{"compound": "zinc telluride", "method": "PBE+D3(BJ)", "volume [Å3/atom]": 28, "experimental value": "volume = 28.22 Å³/atom (diffraction)"}
{"compound": "cubic perovskite YRh3B", "method": "PET-OMat-S (machine-learned potential)", "volume [Å3/atom]": 15, "experimental value": "volume = 14.44 Å³/atom (diffraction)"}
{"compound": "hexagonal close-packed lanthanum", "method": "PET-OMat-S (machine-learned potential)", "volume [Å3/atom]": 38, "experimental value": "La (Fm-3m): volume = 37.30 Å³/atom (diffraction)"}
{"compound": "alpha-NiS", "space_group": "P63/mmc", "method": "LDA", "volume [Å3/atom]": 12, "experimental value": "volume = 13.71 Å³/atom (300 K, diffraction)"}
{"compound": "LaRu2Si2", "space_group": "Fmmm", "method": "LDA", "volume [Å3/atom]": 17}
{"compound": "rocksalt rubidium chloride", "system": "at 1 GPa", "method": "GGA-PBEsol", "volume [Å3/atom]": 33, "experimental value": "RbCl (Fm-3m) at ambient pressure: volume = 35.63 Å³/atom (diffraction)"}
{"compound": "fcc Ca", "space_group": "Fm-3m", "method": "GGA-PBEsol", "volume [Å3/atom]": 41, "experimental value": "volume = 43.34 Å³/atom (diffraction)"}
{"compound": "rocksalt barium oxide", "method": "GGA-PBEsol", "volume [Å3/atom]": 21}